Simulation summary

Q: What does PBE give for rock salt rubidium bromide?
A: The atomic volume is 43.2 Å³ per atom.
Measurements on it find a volume of 40.65 Å³/atom (diffraction).

Task: estimate the PBE result for rock-salt HfN (Fm-3m) (+3% biaxial strain in the (001) plane).
Answer: in-plane ρλ product 7.106 10⁻¹⁶ Ω m², c-axis resistivity–mean free path product 6.481 10⁻¹⁶ Ω m², strain energy 37.02 meV per atom and average in-plane stress (tensile positive) 16.09 GPa